DFT results

Q: What does PBE+D3(BJ) give for a sheet of beta-TeO2 (2 layers thick)?
A: The calculated energy band gap is 2.32 eV.
Experimentally, TeO2 (Pbca) has a band gap of 3.7 eV (nanostructure, 2 layers).

Task: estimate the DFT (PBEsol) result for a CdTe(110) slab (6.9 Å thick).
Answer: calculated energy band gap 1.49 eV
In experiments on bulk CdTe (zinc blende, F-43m), the band gap is 1.47 eV (298 K).

Q: What does r2SCAN meta-GGA give for Ga2AlNP2 (No. 44)?
A: The calculated energy band gap is 0.74 eV.

Task: estimate the PBE+D3 result for the (100) surface of NaZnP (P4/nmm) (6.0 Å film).
Answer: calculated energy band gap 0.47 eV

Q: What does HSE06 hybrid DFT give for a Sn4PbS3Te2(11-20) slab (No. 160) (8.6 Å thick)?
A: The calculated energy band gap is 1.42 eV.

Task: estimate the PBEsol+D3(BJ) result for a MgCdSTe(11-20) slab (No. 156) (4.3 Å thick).
Answer: calculated energy band gap 2.80 eV

Task: estimate the HSE06@PBE result for a Ge5S2Te3(010) slab (No. 8) (4.0 Å thick).
Answer: calculated energy band gap 2.00 eV

Task: estimate the DFT (PBE) result for Cr3CuN (No. 221).
Answer: calculated energy band gap 0.00 eV

Q: What does HSE06@PBE give for a sheet of β-GaS (layer number N = 1)?
A: The calculated energy band gap is 3.31 eV.
As measured, GaS (2H hexagonal, P63/mmc) has a band gap of 2.7 eV (few layers, 5 layers, spectroscopic imaging ellipsometry).

Task: estimate the HSE06@PBE result for B2NP (No. 160).
Answer: calculated energy band gap 1.03 eV

Q: What does AM05 give for a K(001) slab (No. 229) (10.4 Å thick)?
A: The calculated energy band gap is 0.00 eV.
Experiment gives bulk K (bcc, Im-3m) a band gap of 0 eV (a metal, no gap).

Task: estimate the revPBE result for a fluorite-type LuH2(111) slab (5.8 Å thick).
Answer: calculated energy band gap 0.00 eV
Measurements on bulk LuH2 (cubic fluorite, Fm-3m) find a band gap of 0 eV (metallic, no gap).

Q: What does DFT (PBE) give for Pt6SiGe2 (No. 174)?
A: The calculated energy band gap is 0.00 eV.

Task: estimate the PBE+D3(BJ) result for a sheet of BiSbSeTe2 (No. 160) (2 layers thick).
Answer: calculated energy band gap 0.43 eV

Q: What does BLYP give for a C49 TiSi2(001) slab (7.2 Å thick)?
A: The calculated energy band gap is 0.00 eV.
In the lab, bulk TiSi2 (C49, Cmcm) shows a band gap of 0 eV (metallic, no gap).

Q: What does rev-vdW-DF2 give for Ge2TeSe (No. 26)?
A: The calculated energy band gap is 0.40 eV.

Q: What does r²SCAN+D4 give for Bi4SeTe5 (P2/m)?
A: The calculated energy band gap is 0.39 eV.

Q: What does HSEsol give for a cuprite-type Ag2O(111) slab (10.9 Å thick)?
A: The calculated energy band gap is 1.48 eV.
Experiment gives bulk Ag2O (Pn-3m) a band gap of 1.2 eV (approximate value).

Q: What does HSE06 hybrid DFT give for In3GaSe4 (I422) (remark: doubtful: the step to a band edge, which was taken from another method's bands, may not hold here)?
A: The calculated energy band gap is 0.00 eV.

Q: What does HSE06@PBE give for AlGa3N4 (No. 156)?
A: The calculated energy band gap is 3.65 eV.
When AlGa3N4 (alloy, P63mc) is measured, the band gap is 3.95 eV (film, 106 nm, 300 K, spectroscopic ellipsometry).

Q: What does revPBE give for the (001) surface of Pd2Au (Cmcm) (5.9 Å film)?
A: The calculated energy band gap is 0.00 eV.

Q: What does DFT (PBEsol) give for a CuPt-ordered InGaP2(11-20) slab (4.0 Å thick)?
A: The calculated energy band gap is 1.78 eV.
When bulk InGaP2 (CuPt-ordered, R3m) is measured, the band gap is 1.8 eV (298 K, spontaneously ordered sample, approximate value).

Q: What does r2SCAN meta-GGA give for the (100) surface of Mg2SnO4 (Pbam) (10.4 Å film)?
A: The calculated energy band gap is 2.45 eV.

Q: What does GLLB-SC give for the (10-10) surface of w-BN (P63mc) (11.0 Å film)?
A: The calculated energy band gap is 6.31 eV.
Measurements on bulk BN (hexagonal, P63/mmc) find a band gap of 5.97 eV (bulk).

Task: estimate the HSE06@PBE result for the (11-20) surface of YAlO3 (R-3c) (10.6 Å film).
Answer: calculated energy band gap 5.61 eV

Task: estimate the HSE06@PBE result for B4AsPSb2 (No. 111).
Answer: calculated energy band gap 1.33 eV

Task: estimate the r2SCAN meta-GGA result for a (100) film of PdNiGeSi (about 8 Å thick, orientation given in the ordered crystal's axes, with platinum in place of the outermost germanium).
Answer: calculated energy band gap 0.00 eV

Q: What does DFT (PBE) give for a (111) film of Au (~12 Å thick, outermost Au replaced by Pd)?
A: The calculated energy band gap is 0.00 eV.

Q: What does PBE0@PBE give for a sheet of Hf3ZrS8 (P-3m1) (1 layer)?
A: The calculated energy band gap is 2.78 eV.

Task: estimate the DFT-LDA result for the (110) surface of NbC (F-43m) (5.1 Å film).
Answer: calculated energy band gap 0.00 eV
When bulk NbC (NaCl type, Fm-3m) is measured, the band gap is 0 eV (a metal, no gap).

Task: estimate the DFT (PBEsol) result for rock-salt VC.
Answer: calculated energy band gap 0.00 eV
When it is measured, the band gap is 0 eV (NaCl type, a metal, no gap).

Q: What does PBE+D3 give for a KF(001) slab (No. 225) (5.4 Å thick)?
A: The calculated energy band gap is 5.06 eV.
As measured, bulk KF (rocksalt, Fm-3m) has a band gap of 10.7 eV.